With LDA, we obtain for Sr2NiI6 (C2/m) a net magnetic moment of 0.20 μB per atom.

Calculations on erbium oxide fluoride (P4/nmm, No. 129) with LDA yield a net magnetic moment of 1.00 μB per atom.

Calculations on SnMn2CdO6 (R3, No. 146) with PBEsol yield a net magnetic moment of 0.80 μB per atom.

In the lab, unstrained SrRuO3 (orthorhombic distorted perovskite (GdFeO3 type), Pnma) shows a saturation moment per atom of 0.28 μB (high-field magnetization). With PBEsol, we obtain for monostrontium ruthenate (I4/mcm, No. 140) (+2% uniaxial strain along [001], other dimensions held) a net magnetic moment of 0.34 μB per atom.

Calculations on Cr5TiSe6 (P-31m, No. 162) with LDA (remark: doubtful) yield a net magnetic moment of 1.24 μB per atom.

Calculations on IrGd (P63/mmc, No. 194) with PBEsol+U yield a net magnetic moment of 3.52 μB per atom.

With r2SCAN, we obtain for CrZnP2O7 (P1, No. 1) a net magnetic moment of 0.36 μB per atom.

Calculations on Fe4ZrMg (F-43m, No. 216) with HSE06 yield a net magnetic moment of 1.59 μB per atom.

In the lab, unstrained FeCo2Si (L2_1 Heusler, Fm-3m) shows a saturation moment per atom of 1.492 μB (5 K, SQUID magnetometry). Calculations on FeCo2Si (Fm-3m, No. 225) (-1.2% uniaxial strain along [001]) with r2SCAN+SOC yield a net magnetic moment of 1.49 μB per atom.

Calculations on Ag8Cr (I4/mmm, No. 139) with optB88-vdW yield a net magnetic moment of 0.49 μB per atom.

In the lab, unstrained Mn2CoAl (inverse Heusler, F-43m) shows a saturation moment per atom of 0.5 μB. With WC, we obtain for Mn2CoAl (F-43m) (+3% shear strain between [110] and [001]) (remark: doubtful: the run may have ended in a false, metastable or unconverged electronic or spin state) a net magnetic moment of 1.85 μB per atom.

Calculations on ZnCo4Zr3 (R-3m, No. 166) with LDA yield a net magnetic moment of 0.17 μB per atom.

With r2SCAN, we obtain for YMoO3 (Pnma) (+2.4% uniaxial strain along [001]) (remark: not the ground state) a net magnetic moment of 0.60 μB per atom.

With MS-PBEl, we obtain for FeVF6 (R-3, No. 148) (+2% biaxial strain in the (0001) plane) a net magnetic moment of 0.38 μB per atom.

Calculations on Fe7Al2 (P-3m1) (at 6 GPa) with PBEsol+SOC yield a net magnetic moment of 1.62 μB per atom.

Experimentally, unstrained AlCo2Mn (Fm-3m) has a saturation moment per atom of 1 μB. Calculations on L21 AlCo2Mn (+1.6% biaxial strain in the (001) plane, other dimensions held) with PBEsol yield a net magnetic moment of 1.01 μB per atom.

Calculations on PdMn7 (Fm-3m) with LDA yield a net magnetic moment of 0.00 μB per atom.

With r2SCAN+SOC, we obtain for WCo (Pm-3m, No. 221) (remark: not the ground state) a net magnetic moment of 1.15 μB per atom.

With TASK, we obtain for SnMnLi2Se4 (I-4, No. 82) (-1.5% biaxial strain in the (001) plane) a net magnetic moment of 0.00 μB per atom.

With HSE06, we obtain for CuCrO2 (Cmcm) (+3% uniaxial strain along [100], other dimensions held) a net magnetic moment of 0.00 μB per atom.

Calculations on VTiO4 (Pnc2, No. 30) with r2SCAN yield a net magnetic moment of 0.17 μB per atom.

Calculations on Al6Ni2FeMn3 (Cmmm, No. 65) with r2SCAN yield a net magnetic moment of 0.72 μB per atom.

With AM05, we obtain for Fe4RuV (F-43m, No. 216) (remark: doubtful) a net magnetic moment of 1.18 μB per atom.

With HSE06, we obtain for AgCoTi4 (P4/mmm, No. 123) a net magnetic moment of 0.09 μB per atom.

Calculations on GaFe7 (I4/mmm, No. 139) with OFR2 yield a net magnetic moment of 2.11 μB per atom.

Calculations on ZnFe (Pm-3m, No. 221) with WC+SOC yield a net magnetic moment of 1.11 μB per atom.

Calculations on AuV (P4/nmm, No. 129) with HISS yield a net magnetic moment of 0.85 μB per atom.

With PBEsol, we obtain for CrRh4CuGa2 (P4/mmm) (at 7.5 GPa) a net magnetic moment of 0.00 μB per atom.

Calculations on MoMgCl6 (R-3, No. 148) with optB88-vdW yield a net magnetic moment of 0.25 μB per atom.

With optB88-vdW, we obtain for TiAl3-type Pd3V (+2% biaxial strain in the (001) plane, other dimensions held) a net magnetic moment of 0.19 μB per atom.

With PBEsol+SOC, we obtain for InMn (P6/mmm, No. 191) (-2% uniaxial strain along [11-20]) a net magnetic moment of 1.54 μB per atom.

With MS-B86bl, we obtain for MgLu2CoO6 (R-3) a net magnetic moment of 0.10 μB per atom.